compound  space group  system  method  remark  average volume per atom [Å³/atom]  expt.
Ga2 V2 Y1  I4/mmm, No. 139  at 20 GPa  DFT (r2SCAN)  -  15.3  -
Ge1 Pd2 Pt2  Pm, No. 6  -  BEEF-vdW  -  16.7  -
As1 Cd1 Sb1 Sn1  Cc, No. 9  -  DFT (r2SCAN)  -  31.5  -
Cu6AlGe  P-6m2  -  DFT (PBEsol)  -  12.1  -
Ge9 Pb1 Si2  P3m1, No. 156  -  DFT (r2SCAN)  -  23.6  -
CaCuSi3  I4mm  -  hybrid DFT (HSE06)  -  17.1  -
Föppl-structure LiO  -  -0.8% biaxial strain in the (10-10) plane  DFT (r2SCAN)  -  7.8  unstrained LiO (P63/mmc): volume 8.37 Å³/atom (diffraction)
Ba2 O3 Zn1  Pnma, No. 62  -  DFT (r2SCAN)  -  17.1  Ba2 O3 Zn1 (C2/c): volume 17.36 Å³/atom (diffraction)
As2 In3 Sb1  Pmn21, No. 31  -  DFT (PBEsol)  -  30.2  -
Hf1 Nb1 Pd1 Ti1  P4mm, No. 99  -  SevenNet-0 (machine-learned potential)  doubtful: it relaxed to a cell whose proportions differ from the given one's by over 8%  17.9  -
Cr1 Ta3  Pm-3n, No. 223  -  DFT (PBEsol)  -  16.5  -
Ge1 Si5  P3m1, No. 156  at 1 GPa  PET-MAD-S 1.6 (machine-learned potential)  -  20.3  -
ordered Cd0.5Hg0.5Te  P3m1, No. 156  -  DFT (r2SCAN)  -  35.4  -
Ag1 Cu5 Si1  P4/mmm, No. 123  -  MS-PBEl  -  13.3  -
Nb2 V1  P-3m1, No. 164  -  optB88-vdW  -  16.6  -
Ir1 V3 Zr2  R-3m, No. 166  -  HSEsol  -  16.0  -
InGaS2Se  Cmc21  -2.25% uniaxial strain along [010]  SevenNet-0+D3(BJ) (machine-learned potential)  -  22.9  -
S2 Se1 Zn3  R3m, No. 160  -  DFT (r2SCAN)  -  20.6  -
Al3 Cu1 Ti2  R-3m, No. 166  +0.75% biaxial strain in the (11-20) plane  DFT (r2SCAN)  -  15.3  -
Ca2MgNSb  P4/mmm  -  MS2  -  20.7  -
Ba1 Mg1 Te2  R-3m, No. 166  -  PET-MAD-S 1.6 (machine-learned potential)  -  33.9  -
Pb1 S1 Se1 Sn1  Cm, No. 8  -  DFT (PBEsol)  -  26.0  -
chalcopyrite ZnSnN2  -  at 5 GPa  MS-B86bl  -  13.3  -
Al2 B5 N6 P1  R3m, No. 160  -1.5% biaxial strain in the (0001) plane  hybrid DFT (HSE06)  -  7.7  -